DFT results

formula & space group & system & method & remark & result & experiment \\
\hline
Al$_2$SnCo & Cmcm, orthorhombic & - & r2SCAN & - & elastic Debye temperature θ$_D$ 404.1 K & - \\
orthorhombic AgCNS & Pnnm & +2% uniaxial strain along [001] & PBEsol & - & average volume per atom 19.7 Å^3/atom & unstrained AgCNS (Pnnm): volume 20.16 Å³/atom (diffraction) \\
Cd2GeSe4 & Aem2 & - & MS1 & doubtful: it includes the strain energy of another functional's geometry & formation energy -0.39 eV atom⁻¹ & - \\
Pb$_3$Sr$_4$O$_{10}$ & I4/mmm, tetragonal & lattice parameters set to Sr$_4$Sn$_3$O$_{10}$ values & WC & doubtful: the gap is so narrow that the bands may be crossed or inverted & calculated min. direct gap 0.983 eV & - \\
Pb$_5$Se$_4$Te & I4/mmm, tetragonal & - & PET-OMat-S (machine-learned potential) & - & average volume per atom 31.2 Å^3/atom & - \\
AlCuAgNi & Pmmm, orthorhombic & under biaxial strain of +3% in the (001) plane & mBEEF & - & electronic density of states near the Fermi level (within about 0.2 eV) 0.402 states/eV per atom; avg. Fermi velocity v$_F$ 6.116 10⁵ m/s; average in-plane stress (σ$_{xx}$ + σ$_{yy}$)/2 (tensile > 0) 4.421 GPa & - \\
Ba2GdMoO6 & P-1 & - & PBE+U & - & cell length a 6.001 Å; unit-cell edge length b 6.005 Å; unit cell dimension c 6.015 Å & a = 5.939, b = 5.94 Å (5 K, synchrotron X-ray powder diffraction, on the paper's own axes) \\
LaY2Lu3O9 & Cm & - & mBJ & - & electron effective mass 2.09 m0 & - \\